H2CdO2 (space group P-3m1) by GLLB-SC → calculated Eg 3.78 eV; vs experiment: H2CdO2 (P-3m1): band gap = 4.45 eV (nanostructure, 40 nm, optical absorption)
Rh2O3 (space group R-3c), (0001) surface, 9.3 Å film by DFT-PBEsol → calculated Eg 0.40 eV; vs experiment: bulk Rh2O3 (corundum, R-3c): optical gap = 1.22 eV (298 K, indirect, reflectance)
CrFeSeTe(11-20) surface (space group No. 156), 7.7 Å thick film by DFT-PBEsol → calculated Eg 0.00 eV
Si2N2O (space group No. 36) by PW91 → calculated Eg 5.18 eV
Sb4Se3SI4 (space group Pm) by PBE+D3(BJ) → calculated Eg 1.30 eV
Si2GeO6 (space group No. 21) by PBE+D3 → calculated Eg 4.49 eV
Ba3SrTa2O9 (space group P-3m1) by DFT (r2SCAN) → calculated Eg 3.94 eV
ordered Ga0.75In0.25N (space group No. 26) by HSE06@PBE → calculated Eg 1.96 eV; vs experiment: Ga0.75In0.25N (alloy, P63mc): band gap = 2.55 eV (film, 105 nm, 295 K, optical transmission)
Sn2GeZnO4 (space group No. 6) by HSE06@PBE → calculated Eg 1.27 eV
zinc-blende AlAs (space group F-43m) by GW (G₀W₀@PBEsol) → calculated Eg 1.92 eV; vs experiment: band gap = 2.16 eV (cubic, indirect)
NbW2CrP2 (space group P4mm) by DFT-PBE → calculated Eg 0.00 eV
SiO2, (100)-oriented slab, around 8 angstroms thick, outermost oxygen swapped out for sulfur by hybrid DFT (HSE06) → calculated Eg 5.84 eV
NiPdSi2 (space group No. 4) by DFT-PBEsol → calculated Eg 0.00 eV
tetragonal NaNbO3 (space group No. 127) by HSE06@PBE → calculated Eg 3.52 eV; vs experiment: NaNbO3 (Pbcm): band gap = 3.4 eV (approximate typical value)
ordered Mg0.5Cd0.25Zn0.25O(010) surface (space group No. 38), 16.0 Å thick film by HSE06@PBE → calculated Eg 2.52 eV
Sr3Fe2O5 (space group Immm) by DFT (r2SCAN) → calculated Eg 0.00 eV